Q: What does N12 give for intermetallic LiVPtZn (No. 216)?
A: The calculated band gap is 0.00 eV.

Task: estimate the HSE06 result for the titanium rhodium zinc germanide TiRh4Zn2Ge (No. 123) (-2% (001) biaxial strain).
Answer: calculated band gap 0.00 eV

Q: What does HISS give for the niobium nickel arsenide Nb2NiAs (No. 11)?
A: The calculated band gap is 0.00 eV.

Task: estimate the r2SCAN result for HfTiZr2Ta4Ge4 (P4mm) (+1% uniaxial strain along [100]).
Answer: calculated band gap 0.00 eV

Q: What does r2SCAN+rVV10 give for intermetallic Zr4Pt2NiPd (No. 6) (+0.8% (001) biaxial strain)?
A: The calculated band gap is 0.00 eV.

Task: estimate the PBEsol0 result for GaCdAgTe2Se (No. 9) (-3% (100) biaxial strain).
Answer: calculated band gap 1.55 eV

Task: estimate the LDA result for V2W2CN3 (No. 65).
Answer: calculated band gap 0.00 eV

Q: What does HISS give for the palladium silver telluride Pd5Ag2Te (No. 107) (+2.4% strain along the [001] axis, no transverse cell relaxation)?
A: The calculated band gap is 0.00 eV.

Task: estimate the r2SCAN result for Y2Pd3ZnSi4 (P-4m2) (+2% biaxial strain in the (001) plane).
Answer: calculated band gap 0.00 eV

Q: What does GFN1-xTB (tight binding) give for Mo3S2Se4 (No. 8) (+2.25% (001) biaxial strain)?
A: The calculated band gap is 1.25 eV.

Task: estimate the HSE06 result for wolframite-type gallium orthotantalate (No. 13).
Answer: calculated band gap 5.10 eV
In experiments on it, the band gap is 4.61 eV (powder, diffuse reflectance).

Q: What does LDA give for GaB3P2Sb2 (Amm2)?
A: The calculated band gap is 0.00 eV.

Task: estimate the rev-vdW-DF2 result for In2Bi2Se3Te3 (No. 160).
Answer: calculated band gap 0.21 eV

Task: estimate the evGW@r2SCAN result for RbCl3 (R-3m) (on the lattice of KCl3).
Answer: calculated band gap 6.98 eV

Q: What does TASK give for SnZn2SeTe2 (P3m1)?
A: The calculated band gap is 1.04 eV.

Q: What does LDA give for D022 TaAl3 (I4/mmm)?
A: The calculated band gap is 0.00 eV.
As measured, it has a band gap of 0 eV (metallic, no gap).

Q: What does HSE06 give for the yttrium germanide YGe2 (No. 141) (-1% (001) biaxial strain)?
A: The calculated band gap is 0.00 eV.
Experiment gives unstrained YGe2 (Cc (tetragonal), I41/amd) a band gap of 0 eV (a metal, no gap).

Task: estimate the optB88-vdW result for AlMo4GeC2 (No. 187) (+2.4% (10-10) biaxial strain).
Answer: calculated band gap 0.00 eV

Q: What does HSE06 give for HfZr3CN3 (No. 123)?
A: The calculated band gap is 0.00 eV.

Q: What does PBEsol give for the chromium mercury oxide CrHgO2 (No. 166) (90° spiral spin structure)?
A: The calculated band gap is 0.00 eV.

Task: estimate the GW (G₀W₀@r2SCAN) result for MgLi2SnS4 (P-42m).
Answer: calculated band gap 3.76 eV

Q: What does r2SCAN give for BaSi7P10 (No. 1)?
A: The calculated band gap is 1.01 eV.

Task: estimate the PBEsol+DMFT result for antiperovskite tetracobalt nitride (+0.75% (001) biaxial strain).
Answer: calculated band gap 0.00 eV

Q: What does r2SCAN give for the niobium molybdenum lead germanide Nb3Mo3PbGe (No. 146) (uniaxial strain ε = +1% along [0001])?
A: The calculated band gap is 0.00 eV.

Task: estimate the HSE06 result for Ta3Nb2C5 (Immm) (+0.75% biaxial strain in the (010) plane).
Answer: calculated band gap 0.00 eV

Q: What does MGGAC give for Rb2GeClBr5 (No. 107) (+0.8% (001) biaxial strain)?
A: The calculated band gap is 1.99 eV.

Task: estimate the GLLB-SC result for LiCd2GaS4 (I-4) (+4.5% biaxial strain in the (001) plane).
Answer: calculated band gap 3.03 eV

Q: What does HISS give for intermetallic TaNb2MoCo8 (No. 156) (P = 5 GPa) (remark: doubtful: the cell isn't fully relaxed)?
A: The calculated band gap is 0.00 eV.

Q: What does HSE06 give for intermetallic CoNiGa2 (No. 99)?
A: The calculated band gap is 0.00 eV.

Task: estimate the PBEsol result for Ba2NiAl (R3m) (on the lattice of Ba2IrAl).
Answer: calculated band gap 0.00 eV

Task: estimate the HSE06+D3 result for C6H12Cl2HgN4S3 (No. 2).
Answer: calculated band gap 3.38 eV

Task: estimate the r2SCAN+rVV10 result for Al7P5As2 (R3m).
Answer: calculated band gap 1.50 eV